* Cu4P4As3N5 [P1]: r²SCAN (remark: doubtful: the cell and its end members may not have kept one structure) energy of mixing from CuPN2 and CuPAs2 in the I-42d structure 202.5 meV/atom
* Ni [R-3m]: SevenNet-l3i5 (machine-learned potential) volume 10.8 Å³/atom; vs observed: Ni (Fm-3m): volume 10.94 Å³/atom (293 K, diffraction)
* RbCaSb, (100) film, about 11 Å thick, with Mg for the outermost Ca: HSEsol calculated smallest direct gap 1.539 eV
* In2VTi3 [Amm2]: r²SCAN (remark: doubtful) bulk modulus 105 GPa
* (101)-oriented Zr6C2N surface [P42/mnm], 9.5 Å film: PET-OMAD-S (machine-learned potential) surface energy 2.34 J/m2
* Zn3Cd2TeSSe3 [Pm]: PBEsol mean distance from S to its 4 nearest neighbours 2.450 Å, mean distance from Te to its 4 nearest neighbours 2.678 Å
* BaSrZr2O6 [I-42m], (100) surface, 5.8 Å film: TPSS ionization energy 5.07 eV
* InSc3O2 [Pmmn], Ge_In, 1 in 4: HSE06 substitution energy 0.16 eV
* Sc3Co2Si4 [C2/m], (010) surface, 3.9 Å film: r²SCAN mean distance to the nearest neighbour 2.287 Å, distance between the film's outermost nuclei 2.657 Å, shortest distance between two atoms 2.177 Å
* Mo3TiTe8 [Pmm2]: LDA density of states within about 0.4 eV of the Fermi level 0.470 states/eV per atom
* Co7Hf4Ge6 [Im-3m], Nb_Co (6-fold site), 1 in 14: HSE06 density of states within about 0.4 eV of the Fermi level 0.303 states/eV per atom
* Y3Pd2Al7 [R-3m], Ag substituting for Pd, 1 in 8: PBEsol density of states within about 0.4 eV of the Fermi level 0.486 states/eV per atom
* MnGe2Cl6 [C2/m], neutral H_i, 27-atom cell, from the pure elements: rev-vdW-DF2 formation energy 1.32 eV
* Mg2HfIn [P4/mmm], neutral Mg vacancy, 32-atom cell: OFR2 density of states within about 0.4 eV of the Fermi level 0.480 states/eV per atom
* (100)-oriented InMgCa surface [P4/nmm], 17.8 Å film: PBEsol work function 3.32 eV
* GaSc5N6 [P4/mmm], Si_N (site 3 of 4), 16.7% Si: r²SCAN lattice constant a 3.152 Å, lattice constant c 15.86 Å, mean distance from the doped site to its 6 nearest neighbours 2.831 Å, change in volume per atom 17.36 %
* W5Ta3 [Im-3m]: r2SCAN+D3(BJ)-ATM+SOC volume 16.4 Å³/atom
* Co4ZrMg [F-43m], Al_Mg, 1 in 4: HSE06 density of states within about 0.4 eV of the Fermi level 0.363 states/eV per atom, spin polarisation near the Fermi level 7.05 %, largest spin moment on one atom 1.984 μB
* Li2CdGeO4 [Pmn21]: PBEsol median energy of the optical transitions 8.802 eV
* NbHf2Te2 [I4/mmm], atomically thin sheet, 2 layers: rev-vdW-DF2 (remark: doubtful) cleavage energy 0.47 J/m2
* K3RbC4O4 [Amm2]: r²SCAN (remark: doubtful) hole mass (harmonic mean over directions) 2.589 m_e
* CoLi2GeS4 [Pc], neutral S_i, 32-atom cell: WC net spin moment of the cell 10 μB, largest spin moment on one atom 2.132 μB
* C14 WBe2 [P63/mmc], neutral W_Be (site 2 of 2), 36-atom cell: PBEsol density of states within about 0.4 eV of the Fermi level 0.304 states/eV per atom
* BaMg2AuSi [I4mm]: PBEsol elastic constant C33 86.59 GPa, elastic constant C44 33.50 GPa, Poisson's ratio (Hill average) 0.265, longitudinal speed of sound in a polycrystal 4.098 km/s, transverse speed of sound in a polycrystal 2.317 km/s, elastic Debye temperature 266.6 K